Simulation summary

Within rMS-RPBEl, Ga₆AsSb₅ [Pmm2] is found to have a formation energy of -0.16 eV/atom.
Within rVV10, Cu₂CrS₄ [P4̄2m] is found to have an elastic constant C33 of 36.59 GPa, an elastic constant C44 of 6.57 GPa and a Poisson's ratio (Hill average) of 0.287.
Mg₂VTaN₄ [P2/m] was studied in PBEsol, where its density of states within about 0.2 eV of the Fermi level equals 0.384 states/eV per atom, its spin polarisation near the Fermi level equals 38.21 %, its shear modulus (Hill average) equals 157.3 GPa, its Young's modulus (Hill average) equals 378.1 GPa, its largest spin moment on one atom equals 0.843 μB and its Poisson's ratio (Hill average) equals 0.202.
Within PBEsol, SrCu3S3O [Pm] is found to have a density of states within about 0.4 eV of the Fermi level of 0.349 states/eV per atom and a highest zone-centre vibration of the computed cell of 458.3 cm⁻¹.
Within MACE-MPA-0 (machine-learned potential), LaNiIn₂Si [Imm2] is found to have a volume of 21.7 Å³/atom.
Zr₃Ti₃Te₄ [Amm2] (+2% uniaxial strain along [100], other dimensions held) was studied in r2SCAN+D3(BJ) (remark: without LO-TO splitting), where its highest zone-center phonon equals 248 cm-1.
CaMgAsCl [R3̄m] was studied in LDA (remark: doubtful: it relaxed to a cell whose proportions differ from the given one's by over 8%; without LO-TO splitting), where its highest zone-center phonon equals 298 cm-1.
ThCdNAs [R3̄m] was studied in SevenNet-0+D3(BJ) (machine-learned potential), where its lowest optical phonon at the zone centre (negative if imaginary) equals 56.40 cm⁻¹.
FeCo₂Zn [Fm3̄m] was studied in PET-OMat-S (machine-learned potential) (remark: without LO-TO splitting), where its highest zone-center phonon equals 258 cm-1.
Ag₂Zn [Fmmm] was studied in HSE06, where its density of states within about 0.2 eV of the Fermi level equals 0.246 states/eV per atom and its mean Fermi velocity equals 12.82 10⁵ m/s.
WSi₃C₄ [Amm2] (-4.5% biaxial strain in the (001) plane) was studied in HSE06, where its density of states within about 0.2 eV of the Fermi level equals 0.111 states/eV per atom, its energy relative to the unstrained cell equals 58.11 meV/atom and its mean in-plane stress, positive in tension equals -19.66 GPa.
LiAuH₂ [R3̄m] was studied in vdW-DF2, where its hole mass (harmonic mean over directions) equals 0.271 m_e, its shear modulus (Hill average) equals 14.86 GPa, its Young's modulus (Hill average) equals 38.00 GPa, its elastic constant C11 equals 41.95 GPa and its elastic constant C12 equals 18.53 GPa.
Within MACE-MPA-0+D3(BJ) (machine-learned potential), Cs₂Rb₂K₃NaS₄ [Fmm2] is found to have a shear modulus (Hill average) of 8.52 GPa, a Young's modulus (Hill average) of 22.27 GPa, a highest zone-centre vibration of the computed cell of 202.0 cm⁻¹, an energy of mixing from CsRbNa2S2 and CsRbK2S2 in the P4mm structure of 8.216 meV/atom, a Poisson's ratio (Hill average) of 0.308 and a longitudinal speed of sound in a polycrystal of 3.199 km/s.
Within PBE0, CsCa₄As₃ [P4/mmm] is found to have a calculated band gap of 1.81 eV.
In the lab, CdAl2S4 (I-4) shows a highest zone-centre phonon of 447 cm⁻¹ (at room temperature, by Raman scattering, on a single crystal). Within PBEsol, CdAl₂S₄ (cadmium thioaluminate) [P4̄2m] (remark: without LO-TO splitting) is found to have a highest zone-center phonon of 470 cm-1.
Within HSE06, antiperovskite Er3InC [Pm-3m] (remark: not the ground state) is found to have a calculated band gap of 0.00 eV.
Sn₄S₂Se₅Te [P3m1] was studied in rVV10 (remark: without LO-TO splitting), where its highest zone-center phonon equals 278 cm-1.
Within rev-vdW-DF2, Al₂S₂Se [Immm] is found to have a lowest optical phonon at the zone centre (negative if imaginary) of 36.88 cm⁻¹.
Within optB88-vdW, Ti₂TaB₆ [P6/mmm] (remark: doubtful: it includes the strain energy of another functional's geometry) is found to have a formation energy of -0.95 eV/atom.
Te₄O₄SeS₃ [Cm] was studied in r2SCAN+D3(BJ), where its calculated band gap equals 1.72 eV.
Within r2SCAN, HgBe₃S₂Se₂ [Pmm2] (-1.6% biaxial strain in the (001) plane) is found to have a volume of 18.0 Å³/atom.
Within HSE06, CsKTa₂O₆ [Fm3̄m] is found to have a formation energy of -2.59 eV/atom.
MoIr₂Cu [P4/mmm] was studied in HSE06 (remark: without LO-TO splitting), where its highest zone-center phonon equals 241 cm-1.
Within MACE-MPA-0 (machine-learned potential), Y₄CuZn [P4/mmm] is found to have a bulk modulus of 51 GPa.